Crystal & Symmetry & System & Theory & Result & experimental value \\
\hline
Hg1 S2 Se1 Zn2 & R3m, no. 160 & neutral vacancy on the sulfur sublattice (next to 1 Hg and 3 Zn), simulation box of 24 atoms & hybrid DFT (HSE06) & calculated maximum gap around the Fermi energy 1.174 eV; calculated energy separation between the highest filled and lowest empty states 1.174 eV & - \\
Cs1 K1 Sn1 Zn1 & P2$_1$/m, no. 11 & neutral antisite tin on the zinc sublattice, simulation box of 32 atoms & vdW-DF2 & calculated maximum gap around the Fermi energy 0.203 eV; calculated energy separation between the highest filled and lowest empty states 0.203 eV & - \\
Cs2 Pt1 S1 Se1 & Imm2, no. 44 & - & HISS+SOC & calculated maximum gap around the Fermi energy 2.661 eV; calculated energy separation between the highest filled and lowest empty states 2.661 eV & - \\
Hg1 Mg2 S4 Zn1 & I$\bar{4}$2m, no. 121 & gold substitutional on zinc, site fraction 1/5 & DFT-PBEsol & calculated maximum gap around the Fermi energy 1.140 eV; calculated energy separation between the highest filled and lowest empty states 0.000 eV & - \\
rubidium hexabromotellurate (Rb$_2$TeBr$_6$) & I4/m, no. 87 & iodine substitutional on bromine (1-fold site), site fraction 1/24 & DFT (r2SCAN) & calculated maximum gap around the Fermi energy 2.205 eV; calculated energy separation between the highest filled and lowest empty states 2.205 eV & undoped Rb2TeBr6 (Fm-3m): optical gap 2.07 eV (powder, UV-visible absorption edge) \\
Mg12 N1 O29 W6 & Cm, no. 8 & - & hybrid DFT (HSE06) & calculated maximum gap around the Fermi energy 3.060 eV; calculated energy separation between the highest filled and lowest empty states 3.060 eV; maximum spin magnetic moment on a single atom 0.653 Bohr magnetons & - \\
ScZn2BiO6 & R3 & Cu substituting for Zn (site 2 of 2), 1 in 8 & DFT-PBEsol & calculated maximum gap around the Fermi energy 0.564 eV; calculated energy separation between the highest filled and lowest empty states 0.000 eV & - \\
Ga2SeS & P-6m2 & - & HSE06+D3(BJ) & calculated maximum gap around the Fermi energy 1.970 eV; calculated energy separation between the highest filled and lowest empty states 1.970 eV & - \\
beta-B$_3$Si & - & - & r²SCANh & calculated maximum gap around the Fermi energy 2.050 eV; calculated energy separation between the highest filled and lowest empty states 2.050 eV & band gap 2.0 eV (diffuse reflectance) \\
Ge2Sb4SeTe7 & Pm & - & hybrid DFT (HSE06) & calculated maximum gap around the Fermi energy 0.237 eV; calculated energy separation between the highest filled and lowest empty states 0.237 eV & - \\
Cd3 S4 Zn1 & Pm, no. 6 & neutral vacancy on the sulfur sublattice (site 6 of 8), simulation box of 32 atoms & DD-r²SCANH & calculated maximum gap around the Fermi energy 2.737 eV; calculated energy separation between the highest filled and lowest empty states 2.737 eV & - \\
Al1 N3 Si1 Sr1 & P2$_1$, no. 4 & neutral antisite silicon on the aluminum sublattice, simulation box of 48 atoms & hybrid DFT (HSE06) & calculated maximum gap around the Fermi energy 4.510 eV; calculated energy separation between the highest filled and lowest empty states 0.000 eV & - \\